First-principles data

Calculations on a (110)-oriented Rb5Zr4F21 surface in P21 with r²SCAN+rVV10 yield a surface energy of 0.37 J/m2. Calculations on CoBe4Al in F-43m with r2SCAN meta-GGA yield a bulk modulus of 161 GPa. With r2SCAN meta-GGA, we obtain for ScAlSiO5 in P21/c a volume of 11.3 Å³/atom. With r2SCAN meta-GGA, we obtain for K4FeTe3 in C2/m an energy of formation of -0.86 eV/atom. Calculations on K2CaZr(C2O4)4·8H2O in I-4 with r2SCAN meta-GGA yield a net moment of 0.00 μB/atom. Calculations on Au4BeCd3 in I4/mmm with r²SCAN+rVV10 yield an energy of formation of -0.03 eV/atom. With r2SCAN meta-GGA, we obtain for Th4FeC3 in Amm2 a theoretical band gap of 0.00 eV. With HSE06 hybrid DFT, we obtain for BiThPaO6 in Imm2 (wavelength: 589) a refractive index at 589 nm on HSE06's bands of 2.29 and a birefringence at 589 nm on HSE06's bands of 0.040. Calculations on Y2IrSe5 in R-3m with r²SCAN+rVV10 yield a net moment of 0.00 μB/atom. With r²SCAN+U, we obtain for Sr2NiIrO6 in C2/m a bulk modulus of 151 GPa. Calculations on NiB3 in P21 with r2SCAN meta-GGA yield a volume of 7.9 Å³/atom. Calculations on Zr4Mn6InGa in P-3m1 with r2SCAN meta-GGA yield a density of 6.82 g/cm³, an energy above competing phases of 19 meV/atom, a cohesive energy of 4.21 eV/atom and a states at Fermi level of 0.75 per eV per atom. With r2SCAN meta-GGA, we obtain for Ba2ScInSe5 in Cmc21 an energy of formation of -1.85 eV/atom. With r2SCAN meta-GGA, we obtain for ZnCo3S4 in Pmn21 a largest atomic moment of 2.25 μB and a magnetisation of 0.00 T. Calculations on RhHgCd in Pmmm with r²SCAN+rVV10 yield an energy of formation of -0.12 eV/atom. When Na2HgO2 (I4/mmm) is measured, the volume is 15.49 Å³/atom (diffraction). With r2SCAN meta-GGA, we obtain for Na2HgO2 in I4/mmm a volume of 15.3 Å³/atom.